Computed values

crystal; space group; system; functional; remark; result; expt.
anatase HfO2; I41/amd; at p = 9 GPa; PBEsol; -; atomic volume 13.3 Å³ per atom; HfO2 (P21/c) at ambient pressure: volume = 11.53 Å³/atom (diffraction)
NiPtCo2; Pmmm; -; PBEsol; -; "DOS within ~0.2 eV of EF 1.149 states/eV per atom; average Fermi velocity 2.823 10⁵ m/s; spin polarization near EF -71.65 %; largest local spin magnetic moment μ_spin 1.847 μ_B"; -
delafossite CuRhO2; R-3m; +3% biaxial strain in the (0001) plane, other dimensions held; PBEsol; doubtful; "average electronic part of the relative permittivity 12.18; n_avg (long-wavelength limit, mean over directions) 3.489"; -
Hf3TaSi3Ge; Pm; -; PBEsol; -; average Hf-site bond length (12 nearest neighbors) 2.978 angstrom; -
IrPtGeSi; P21/m; -4.5% uniaxial strain along [010]; PBEsol; -; "a 5.516 angstrom; lattice parameter b 3.451 angstrom; c 6.278 angstrom; ρ 13.56 g/cm³; nearest-neighbor distance averaged over all atoms 2.420 angstrom; shortest Pt–X distance (X in the first shell) 2.435 angstrom"; -
Al2AsSb; P-4m2; on the lattice of Ga2AsSb; PBE+D3; -; calculated band gap Eg 0.69 eV; -
CdSb; Pmmm; -; r2SCAN; doubtful: it includes the strain energy of another functional's geometry; energy relative to the Pbca phase 239.3 meV/atom; -
AgW3Ta; Cm; at p = 2.5 GPa; PBE; -; DOS within ~0.2 eV of EF 0.639 states/eV per atom; -
Li7AgO4; P-43m; -; GW (G0W0 from PBEsol); -; calculated band gap Eg 4.07 eV; -
HgZn5S4Se2; Cm; +0.5% biaxial strain in the (001) plane; PBE; -; calculated band gap Eg 0.81 eV; -
MnI2; -; 2D form, uniaxial ε = +1% along the shortest lattice translation; PBEsol; -; E_vac − E_VBM 5.41 eV; -
MoTe2; -; 2D form; r2SCAN; -; calculated direct band gap 1.125 eV; -
Co2Mn2N; P4/mmm; ε_biax = -2% in the (110) plane; PET-OMat-S (machine-learned potential); -; "strain energy Es 8.935 meV/atom; average of the two in-plane principal stresses (tension taken as positive) -6.985 GPa"; -
RbYCdN2; P222; +2.4% biaxial strain in the (100) plane; PBEsol; doubtful: the gap is so narrow that the bands may be inverted; mh* (harmonic average over directions) 2.719 m₀; -
BiHfBaNaO6; F-43m; -; MACE-MPA-0 (machine-learned potential); -; atomic volume 14.8 Å³ per atom; -
Sn4C3Ge; P3m1; ε_biax = -0.75% in the (11-20) plane; PET-MAD-S 1.6 (machine-learned potential); -; atomic volume 18.4 Å³ per atom; -